Simulation summary

- tetragonal CaIrSn3(100) surface in I4mm, 7.1-Å-thick slab: r2SCAN+SOC calculated Eg 0.00 eV
- tetragonal Hf3ZrC4 in P4/mmm, neutral H interstitial defect, 32-atom cell, chemical potentials of the pure elements: DFT-HSE06 (remark: doubtful: it includes the strain energy of another functional's geometry) energy of formation 0.65 eV
- orthorhombic La3AlO(100) surface in Cmcm, 3.8-Å-thick slab: DFT-r2SCAN near-Fermi-level density of states (DOS, window half-width ≈ 0.2 eV) 1.420 states/eV per atom
- Ca3Mg2Al7, (100)-oriented film, approximately 14 Å thick, indexed in the ordered unit cell, with Sn on the outermost Al sites: SCAN+rVV10 (remark: doubtful: a label or description may not fit the structure that was computed) near-Fermi-level density of states (DOS, window half-width ≈ 0.2 eV) 0.391 states/eV per atom
- orthorhombic Y4As3Sb in Cmmm: MS-B86bl near-Fermi-level density of states (DOS, window half-width ≈ 0.4 eV) 0.119 states/eV per atom
- KRh2P2 in I4/mmm: WC cell volume per atom 19.4 Å^3/atom [experiment: volume = 19.59 Å³/atom (diffraction)]
- orthorhombic Ta5Cr in Cmmm: HISS near-Fermi-level density of states (DOS, window half-width ≈ 0.4 eV) 0.846 states/eV per atom
- trigonal NaCaYF6 in P3, neutral F-site vacancy (next to 1 Ca, 8 F, 1 Na and 2 Y), 27-atom cell, chemical potentials of the pure elements: DFT-r2SCAN energy of formation 6.98 eV
- tetragonal ZrO2, substitutional Au on the Zr site, 1 in every 16 substituted: TM total spin magnetic moment of the cell 0.999 μB, maximum local spin moment 0.363 μB
- Ba3Sr, (001)-oriented film, ~14 Å thick ({110} of the parent cubic lattice), outermost Ba replaced by Ca: DFT-PBEsol work function Φ 2.57 eV
- tetragonal Pd2CuSn in P4/mmm, substitutional Pb on the Sn site, dopant: Pb, 25%: BLYP near-Fermi-level density of states (DOS, window half-width ≈ 0.4 eV) 0.408 states/eV per atom
- Cu2ZnSnS4 in I-4: DFT-r2SCAN a 5.413 Å, c 10.82 Å [experiment: a = 5.434, c = 10.85 Å (293 K, diffraction)]
- monoclinic Ir4Rh in C2/m, substitutional Pt on the Rh site, 1 in every 6 substituted: MACE-MPA-0 (machine-learned potential) substitution energy E_sub 0.27 eV
- HfNb2VC4 in I4/mmm, (100) surface, 6.6 Å film: DFT-r2SCAN work function Φ 3.42 eV
- CaCu2Al in R-3m: DFT-r2SCAN a 4.223 Å, c 14.96 Å, density ρ 4.186 g/cm^3, mean nearest-neighbour distance 2.562 Å, separation of the closest pair of atoms 2.465 Å
- LaPbSbO6 in P312, (11-20) surface, 10.9 Å film: DFT-r2SCAN surface energy per unit area 1.18 J m⁻²
- FePdSb4 in P21/c: DFT-PBEsol near-Fermi-level density of states (DOS, window half-width ≈ 0.4 eV) 0.662 states/eV per atom, Hill shear modulus 34.88 GPa, Hill Young's modulus EH 94.12 GPa, Poisson's ratio (Hill) 0.349, aggregate compressional wave velocity VP 4.210 km s⁻¹, polycrystalline transverse sound velocity 2.028 km s⁻¹
- galena (PbS) in Fm-3m, Mg substituting for Pb, 3.7% Mg: DFT-PBEsol calculated largest energy gap near the Fermi level 0.309 eV, calculated energy separation between the highest filled and lowest empty states 0.309 eV [experiment: undoped PbS (cubic, Fm-3m): band gap = 0.41 eV (298 K)]
- BaPdS2 in Cmcm, (110) surface, 5.7 Å film: DFT-r2SCAN surface energy per unit area 0.41 J m⁻²
- Ti3W4 in R-3m, (0001) surface, 6.3 Å film: DFT-r2SCAN work function Φ 4.35 eV
- In2GaAlSe6 in C2/c, (001) surface, 7.9 Å film: DFT-HSE06 calculated direct band gap 2.343 eV
- hexagonal Zr3NiCu2Al3 in P-62m: DFT-PBEsol cell volume per atom 16.0 Å^3/atom
- orthorhombic Pb3SnSe3Te in Amm2, neutral Te-site vacancy, 32-atom cell, chemical potentials of the pure elements: PET-OMat-S (machine-learned potential) energy of formation 1.96 eV
- tetragonal Ca4Sb2N(100) surface in I4/mmm, 11.8-Å-thick slab: DFT-PBEsol work function Φ 3.65 eV